First-principles data

PET-MAD-S 1.6 (machine-learned potential) predicts that Ra2AuInO4 (P4/mmm) (-0.75% biaxial strain in the (110) plane) (remark: without LO-TO splitting) has a maximum zone-center phonon frequency (no LO-TO splitting) of 600 cm⁻¹.
DFT (PBEsol) predicts that BaZrO3 (I4/mcm) (+3% shear strain between [110] and [001]) (remark: without LO-TO splitting) has a maximum zone-center phonon frequency (no LO-TO splitting) of 786 cm⁻¹. Experimentally, unstrained BaZrO3 (cubic perovskite, Pm-3m) has a highest zone-centre phonon of 516 cm⁻¹ (single crystal, infrared reflectivity with Kramers-Kronig analysis).
HSE06 hybrid DFT gives VNbC (R3m) (remark: without LO-TO splitting) a maximum zone-center phonon frequency (no LO-TO splitting) of 677 cm⁻¹.
DFT (PBEsol) predicts that Ba2ScBiO6 (R-3) (remark: without LO-TO splitting) has a maximum zone-center phonon frequency (no LO-TO splitting) of 698 cm⁻¹.
MACE-MPA-0 (machine-learned potential) gives Cu<sub>2</sub>HgSnS<sub>4</sub> (I-42m) (+1.5% equibiaxial strain in (001), other strain components zero) (remark: without LO-TO splitting) a maximum zone-center phonon frequency (no LO-TO splitting) of 303 cm⁻¹.
HSE06 hybrid DFT gives cubic ReO3 (Pm-3m) (remark: without LO-TO splitting) a maximum zone-center phonon frequency (no LO-TO splitting) of 720 cm⁻¹.
PET-MAD-S 1.6 (machine-learned potential) gives IrRhZnSn (F-43m) (remark: without LO-TO splitting) a maximum zone-center phonon frequency (no LO-TO splitting) of 192 cm⁻¹.
HSE06 hybrid DFT gives NaGeO<sub>6</sub>I (P312) ((0001) in-plane biaxial strain of -3%) (remark: without LO-TO splitting) a maximum zone-center phonon frequency (no LO-TO splitting) of 766 cm⁻¹.
DFT (PBEsol) predicts that Ca<sub>2</sub>Ir<sub>2</sub>AlSi (P4mm) (remark: without LO-TO splitting) has a maximum zone-center phonon frequency (no LO-TO splitting) of 355 cm⁻¹.
DFT (PBEsol) predicts that Hg<sub>3</sub>STe<sub>2</sub> (P3m1) (remark: without LO-TO splitting) has a maximum zone-center phonon frequency (no LO-TO splitting) of 238 cm⁻¹.
r2SCAN+D3(BJ) gives chalcopyrite copper aluminum disulfide (+2% [001] uniaxial strain) (remark: without LO-TO splitting) a maximum zone-center phonon frequency (no LO-TO splitting) of 451 cm⁻¹. Experimentally, unstrained CuAlS2 (I-42d) has a highest zone-centre phonon of 446 cm⁻¹ (single crystal, 300 K, Raman scattering).
HSE06 hybrid DFT gives InGa<sub>2</sub>P<sub>2</sub>Sb (Imm2) (-1.5% [010] uniaxial strain) (remark: without LO-TO splitting) a maximum zone-center phonon frequency (no LO-TO splitting) of 344 cm⁻¹.
r2SCAN+rVV10 gives WO2F2 (Cmcm) (remark: without LO-TO splitting) a maximum zone-center phonon frequency (no LO-TO splitting) of 834 cm⁻¹.
r2SCAN meta-GGA predicts that Co<sub>4</sub>ZrTaSi<sub>4</sub> (Cmmm) ((001) in-plane biaxial strain of -0.8%) (remark: without LO-TO splitting) has a maximum zone-center phonon frequency (no LO-TO splitting) of 564 cm⁻¹.
DFT (PBEsol) gives Cs<sub>2</sub>NaAlF<sub>6</sub> (Fm-3m) (remark: without LO-TO splitting) a maximum zone-center phonon frequency (no LO-TO splitting) of 531 cm⁻¹.
r2SCAN meta-GGA gives In3GaAs4 (P3m1) (remark: without LO-TO splitting) a maximum zone-center phonon frequency (no LO-TO splitting) of 250 cm⁻¹.
PET-OMAD-S+D3(BJ) (machine-learned potential) gives LuAlWO<sub>6</sub> (P312) (remark: without LO-TO splitting) a maximum zone-center phonon frequency (no LO-TO splitting) of 801 cm⁻¹.
PET-OMat-S (machine-learned potential) gives Al<sub>5</sub>P<sub>4</sub>Sb (I-4m2) (remark: without LO-TO splitting) a maximum zone-center phonon frequency (no LO-TO splitting) of 439 cm⁻¹.
MACE-MPA-0 (machine-learned potential) gives MgRh<sub>2</sub>Al (P4/mmm) (remark: without LO-TO splitting) a maximum zone-center phonon frequency (no LO-TO splitting) of 325 cm⁻¹.
HSE06+D3(BJ) predicts that Lu<sub>2</sub>CCl<sub>2</sub> (R-3m) (remark: without LO-TO splitting) has a maximum zone-center phonon frequency (no LO-TO splitting) of 572 cm⁻¹.
N12 predicts that Cs<sub>2</sub>SnCl<sub>5</sub>I (I4mm) (remark: without LO-TO splitting) has a maximum zone-center phonon frequency (no LO-TO splitting) of 289 cm⁻¹.
r2SCAN meta-GGA predicts that Na2NbO3F (I4mm) (remark: without LO-TO splitting) has a maximum zone-center phonon frequency (no LO-TO splitting) of 819 cm⁻¹.
rev-vdW-DF2 gives Hf<sub>2</sub>Ge (I4/mcm) ((001) in-plane biaxial strain of -3%) (remark: without LO-TO splitting) a maximum zone-center phonon frequency (no LO-TO splitting) of 256 cm⁻¹.
PET-OMat-S (machine-learned potential) predicts that NiAuAl<sub>2</sub> (R3m) (remark: without LO-TO splitting) has a maximum zone-center phonon frequency (no LO-TO splitting) of 361 cm⁻¹.